Calculated properties

According to r2SCAN+rVV10, molybdenum oxydichloride (MoOCl<sub>2</sub>) (C2/m) (remark: in its own antiferromagnetic order) has a magnetic moment per atom of 0.00 μB per atom.
Measurements on Fe2 Ge3 (P-4c2) find a = 5.585, c = 8.94 Å. According to optB86b-vdW, Fe2 Ge3 (P-4c2) has a lattice parameter along the a axis of 5.504 Å and a lattice parameter c of 8.930 Å.
According to HSE06, O18 Se5 Sr2 V3 (Pnma) has a calculated bandgap of 4.07 eV.
Measurements on V3Ir (Pm-3n) find a = 4.79 Å (A15). At the PBE0 level, A15 V<sub>3</sub>Ir (Pm-3n) shows a lattice parameter along the a axis of 4.730 Å.
According to r2SCAN+rVV10, Be2(BO3)(OH) (Pbca) has a heat of formation of -2.57 eV/atom.
At the OFR2 level, D022 vanadium trialuminide shows a magnetic moment per atom of 0.00 μB per atom.
At the RPBE level, Ruddlesden-Popper strontium orthotitanate (I4/mmm) (remark: the highest of several in any direction) shows a zone-centre longitudinal optic mode frequency of 657 cm-1.
Experimentally, LiBaF3 (Pm-3m) has a = 3.995 Å. According to HSEsol, inverse perovskite lithium barium fluoride has a lattice parameter along the a axis of 3.939 Å.
As measured, BeO (P63mc) has a volume of 6.90 Å³/atom (diffraction). According to r2SCAN, wurtzite beryllium oxide (P6<sub>3</sub>mc) has a V/N of 6.9 Å^3/atom.
At the HSEsol level, barium manganese arsenide (BaMn<sub>2</sub>As<sub>2</sub>) (I4/mmm) shows a calculated minimum direct energy gap of 1.23 eV.
Experimentally, Cu3PS4 (Pmn21) has a volume of 17.52 Å³/atom (diffraction). At the BEEF-vdW level, Cu3PS4 (Pmn21) shows a V/N of 18.1 Å^3/atom.
In experiments on CoBr2 (P-3m1), the ordered moment is 2.86 μB (for Co, 4.2 K). At the LAK level, cobalt(II) bromide (CoBr<sub>2</sub>) (P-3m1) shows a μ<sub>spin</sub>(Co) of 2.63 μ_B.
At the r2SCAN level, Fe2 Mn1 Si1 (Fm-3m) shows an E<sub>coh</sub> of 4.49 eV/atom.
According to PBEsol, manganese sulfate (MnSO<sub>4</sub>) (Cmcm) has a calculated minimum direct energy gap of 2.25 eV.
According to r2SCAN+rVV10, corrected for spin-orbit coupling, platinum diselenide (PtSe<sub>2</sub>) (P-3m1) has a heat of formation of -0.43 eV/atom.
According to PBE+U, NaVSi2O6 (C2/c) has a C<sub>33</sub> of 258 GPa, a C<sub>44</sub> of 62.3 GPa and a C<sub>66</sub> of 88.0 GPa.
Measurements on ThC (Fm-3m) find a formation enthalpy of -29.6 kcal/mol, or -0.642 eV/atom (298.15 K, combustion calorimetry). According to OFR2, rock-salt ThC (Fm-3m) has a heat of formation of -0.44 eV/atom.
According to revPBE+D3, Ga4 Mn1 (Im-3m) (remark: in its own antiferromagnetic order) has a magnetic moment per atom of 0.00 μB per atom.
According to PBE+U, iseite (Mn<sub>2</sub>Mo<sub>3</sub>O<sub>8</sub>) (remark: it relaxed far from the starting structure) has a heat of formation of -2.01 eV/atom.
In experiments on K2WO4 (C2/m), the formation enthalpy is -1510.3 kJ/mol. At the revPBE+D3 level, potassium tungstate (K<sub>2</sub>WO<sub>4</sub>) (C2/m) shows a heat of formation of -2.18 eV/atom.
According to LAK, potassium chromate (K<sub>2</sub>CrO<sub>4</sub>) (Pnma) (remark: without LO-TO splitting) has a highest-frequency Γ mode without LO–TO splitting of 971 cm-1.
In the lab, SrB6 (Pm-3m) shows a formation enthalpy of -50.4 kcal/mol (298 K). At the r2SCAN+D3 level, strontium hexaboride (SrB<sub>6</sub>) (Pm-3m) shows a heat of formation of -0.54 eV/atom.
In experiments on CdS (P63mc), the Young's modulus is 45 GPa. In experiments on CdS (hexagonal, P63mc), the shear modulus is 15 GPa (polycrystal, 293 K) and the Poisson's ratio is 0.38 (293 K, polycrystal average from single-crystal data). According to HSE06+D3, hawleyite (cadmium sulfide) has a modulus of elasticity in shear (isotropic) of 17.0 GPa, a tensile modulus (isotropic) of 46.9 GPa, an isotropic Poisson's ratio of 0.382, a C<sub>11</sub> of 78.1 GPa, a C<sub>12</sub> of 60.1 GPa and a C<sub>13</sub> of 60.1 GPa.
At the BEEF-vdW level, W5B21 (P63/m) shows a lattice parameter along the a axis of 8.995 Å and a lattice parameter c of 6.373 Å.